DFT results

PBE predicts that Cu2SeTe in P-6m2 has a V/N of 19 Å³/atom.
GFN1-xTB (tight binding) gives B3AlN2As2 in P3m1, no. 156 a V/N of 11 Å³/atom.
PBEsol gives SrO in P63/mmc, no. 194 (initially wurtzite) a V/N of 20 Å³/atom. As measured, SrO (Fm-3m) has a volume of 17.19 Å³/atom (298 K, diffraction).
PBEsol gives NaLiFe2F6 in Amm2, no. 38 (non-spin-polarized) a V/N of 10 Å³/atom.
r2SCAN gives Ba3Sn2Te7 in I4/mmm, no. 139 (at 2 GPa) a V/N of 36 Å³/atom.
PET-OMAD-S (machine-learned potential) predicts that Zn4S3Se in P3m1 has a V/N of 20 Å³/atom.
LAK gives wurtzite GaN a V/N of 12 Å³/atom. In the lab, GaN (P63mc) shows a volume of 11.52 Å³/atom (diffraction).
PET-MAD-S 1.6 (machine-learned potential) gives Mg4Sb2O9 in P-3c1, no. 165 a V/N of 11 Å³/atom.